First-principles data

## As₂OYb₄ (No. 139)
PBE0 results
absorption edge at α = 10 μm⁻¹: 3.227 eV
reflectance at 589 nm: 21.93 %
refractive index at 589 nm: 2.761
extinction coefficient k at 589 nm: 0.000
refractive index at 193 nm: 2.028
extinction coefficient k at 193 nm: 1.932

## AlBiTe (No. 36)
PET-OMat-S (machine-learned potential) results
cell volume per atom: 35 A^3/atom

## AlBa₃FO₄ (No. 140)
r2SCAN meta-GGA results
remark: doubtful
mh* (harmonic average over directions): 1.900 m_0

## AgAuCuSn (No. 47)
r2SCAN+rVV10 results
formation enthalpy: 0.0 eV/atom

## S₆Sn₂Ti (No. 162)
DFT-LDA results
calculated band gap: 0.0 eV

## ordered Ir₃Sn₀.₅Ge₀.₅ (No. 132)
MS1 results
remark: doubtful: it includes the strain energy of another functional's geometry
formation enthalpy: 0.0 eV/atom

## AgInSe2 (Imma)
r2SCAN meta-GGA results
formation enthalpy: -0.4 eV/atom
experimental value: AgInSe2 (I-42d): formation enthalpy = -241.8 kJ/mol, or -0.6265 eV/atom

## BPt (No. 139)
r2SCAN meta-GGA results
D(E) averaged from about 0.2 eV below to about 0.2 eV above EF: 0.091 states/eV per atom

## Mo2V2FeCoGa2 (P-4m2)
PBEsol+DMFT results
max. long-lived d moment (PM state): 1.088 μB
maximum instantaneous local moment of a d shell: 2.081 μB
QP mass enhancement: 1.786

## HfS₆SnTi (No. 148), +0.75% uniaxial strain along [11-20]
rev-vdW-DF2 results
E_strain: 0.338 meV atom⁻¹
applied uniaxial stress (σ > 0 for tension): 0.770 GPa

## Ni8Li3ZnGe4 (I4/mmm)
GAM results
remark: doubtful: it relaxed to a cell whose proportions differ from the given one's by over 8%
formation enthalpy: -0.2 eV/atom

## Bi₄Ge₃O₁₂ (No. 139), +1.5% uniaxial strain along [110]
r2SCAN+D3(BJ) results
cell volume per atom: 12 A^3/atom
experimental value: unstrained Bi4Ge3O12 (I-43d): volume = 15.22 Å³/atom (diffraction)

## IrNi₅ (No. 189)
DFT (PBEsol) results
net magnetization: 0.6 μ_B/atom

## C₂HCl₅ (No. 62), at 0.5 GPa
DFT-LDA results
calculated band gap: 4.6 eV

## ordered AlAs₀.₇₅Sb₀.₂₅ (No. 160), -2% uniaxial strain along [0001]
HSEsol results
calculated lowest direct bandgap: 1.474 eV
mh* (harmonic average over directions): 0.272 m_0

## LiPtSr₂ (No. 160), on the lattice of Sr2PtZn
HSE06 hybrid DFT results
calculated band gap: 0.0 eV

## GaGeNaO₄ (No. 82)
MACE-MPA-0 (machine-learned potential) results
remark: without LO-TO splitting
top zone-centre optical mode: 784 cm-1

## AsScTe (No. 129)
DFT (PBEsol) results
remark: without LO-TO splitting
top zone-centre optical mode: 234 cm-1

## Cl₆Na₃Sc (No. 146)
DFT (PBEsol) results
remark: doubtful
mh* (harmonic average over directions): 1.551 m_0

## NiIr7 (I4/mmm)
GFN1-xTB (tight binding) results
cell volume per atom: 15 A^3/atom

## F₈IO₂Sb (No. 14), at 6 GPa
r2SCAN+D3(BJ) results
a: 5.127 angstrom
lattice constant b: 9.305 angstrom
cell parameter along the c axis: 11.67 angstrom
ρ: 5.235 g cm⁻³
mean nearest-neighbour (NN) spacing: 1.831 angstrom
shortest F–neighbor distance in the first coordination shell: 1.816 angstrom
experimental value: F8IO2Sb (P21/c): a = 5.72, b = 9.96, c = 12.56 Å (single crystal, single-crystal X-ray diffraction, on the paper's own axes)

## C₁₈H₁₂N₄ (No. 2), +1.5% biaxial strain in the (001) plane
HSE06+D3 results
a: 6.511 angstrom
lattice constant b: 7.602 angstrom
cell parameter along the c axis: 8.036 angstrom
ρ: 1.263 g cm⁻³
mean nearest-neighbour (NN) spacing: 1.140 angstrom
shortest H–neighbor distance in the first coordination shell: 1.081 angstrom
experimental value: C18H12N4 (P-1): a = 6.389, b = 7.608, c = 8.311 Å (single crystal, 295 K, single-crystal X-ray diffraction, on the paper's own axes)

## BaFGe (No. 166)
DFT (PBEsol) results
cell volume per atom: 24 A^3/atom

## CaO2 (I4/mmm), at 4 GPa
AM05 results
cell volume per atom: 12 A^3/atom